Simulation summary

Cd1 N2 Zr1 in I4<sub>1</sub>/amd, +0.5% uniaxial strain along [001] | HSE06 | calculated band gap: 1.51 eV
Al3 Hf1 Rh8 in P3m1 | HSE06 | calculated band gap: 0.00 eV
C<sub>3</sub>H<sub>5</sub>ClN<sub>2</sub>S in P2<sub>1</sub>/c | PBE0 | calculated band gap: 6.18 eV
C1 N3 Nb2 V2 in Cmmm | r²SCAN | calculated band gap: 0.00 eV
ordered ZnSe<sub>0.5</sub>S<sub>0.25</sub>Te<sub>0.25</sub> in I-42m | r²SCAN | calculated band gap: 1.88 eV
Pd1 Pt5 in P4/mmm | HSE06 | calculated band gap: 0.00 eV
ordered Mn<sub>2</sub>CoSi<sub>0.5</sub>Ge<sub>0.5</sub> in P-4m2 | PBEsol+DMFT | calculated band gap: 0.00 eV
Cd2 Si1 in Fm-3m | HSEsol | calculated band gap: 0.00 eV
Sn2SeTe in Pmn21 | HSE06 | calculated band gap: 0.80 eV
Cd3 Mg4 Mn1 S4 Te4 in Cm | LAK | calculated band gap: 2.08 eV
Ge1 Si5 in C222, +3% biaxial strain in the (001) plane, other dimensions held | PBE0 | calculated band gap: 1.52 eV
Al4 In2 P3 Sb3 in P-4m2, on the lattice of Ga2Al4P3Sb3 | r²SCAN | calculated band gap: 0.81 eV
Al1 H6 Lu1 in R-3m, on the lattice of NdAlH6 | HSE06 | calculated band gap: 2.88 eV
As2 Ca2 Se1 Sr2 in I4/mmm, at 1 GPa | PBEsol0 | calculated band gap: 1.62 eV
Mo2 Ta1 in Fd-3m | HSE06 | calculated band gap: 0.00 eV
magnesium sulfide in P3m1 | GW (G₀W₀@PBE) | calculated band gap: 4.88 eV
Cs2SeO3 in P321 | evGW@r²SCAN | calculated band gap: 7.18 eV
ordered Ba<sub>0.5</sub>Sr<sub>0.5</sub>CaZnN<sub>2</sub> in Amm2 | r²SCAN0 | calculated band gap: 2.29 eV
ordered AlSeBr<sub>0.25</sub>Cl<sub>0.25</sub>I<sub>0.5</sub> in P1 | HSE06+D3 | calculated band gap: 2.88 eV
uranium antimonide in Pm-3m | PBEsol+SOC | calculated band gap: 0.00 eV [measured: USb (NaCl type, Fm-3m): band gap = 0 eV (metallic, no gap)]
S6 Se2 Ti3 V1 in P3m1, on the lattice of W3VS6Se2 | LDA | calculated band gap: 0.00 eV
B3 V1 in R-3m, -0.8% uniaxial strain along [1-100] | PBEsol | calculated band gap: 0.00 eV
Ga4 La2 Mn1 Ni3 in P-4m2 | HSE06 | calculated band gap: 0.00 eV
rock-salt calcium oxide in Fm-3m | rev-vdW-DF2 | calculated band gap: 3.61 eV [measured: band gap = 6.9 eV (direct, from optical data)]
skippenite (Bi<sub>2</sub>Se<sub>2</sub>Te) in R-3m, +3.6% uniaxial strain along [0001] | HSE06+D3 | calculated band gap: 1.53 eV [measured: unstrained Bi2Se2Te (alloy, R-3m): band gap = 0.25 eV (ARPES at 10-80 K)]
Hf1 Sn1 Ta1 Te6 in P3m1, +3% uniaxial strain along [11-20] | HSE06+D3(BJ) | calculated band gap: 0.00 eV
hexagonal lanthanum oxysulfide in P-3m1, +1.5% biaxial strain in the (0001) plane | optB86b-vdW | calculated band gap: 3.04 eV
Li7TaO6 in R3, +0.5% biaxial strain in the (10-10) plane | GLLB-SC | calculated band gap: 7.39 eV
Heusler UNi<sub>2</sub>In, +3.6% biaxial strain in the (001) plane | HISS | calculated band gap: 0.00 eV [measured: unstrained UNi2In (MnCu2Al type, Fm-3m): band gap = 0 eV (a metal, no gap)]
ordered CoPTe<sub>0.625</sub>Se<sub>0.375</sub> in P1, -2% biaxial strain in the (001) plane | GW (G₀W₀@PBEsol) | calculated band gap: 0.95 eV
yttrium orthoaluminate perovskite, +1% biaxial strain in the (100) plane | DD-PBE0 | calculated band gap: 7.90 eV
ordered In<sub>0.25</sub>Ga<sub>0.75</sub>As<sub>0.25</sub>Sb<sub>0.75</sub> in P3m1 | r²SCAN-L | calculated band gap: 0.00 eV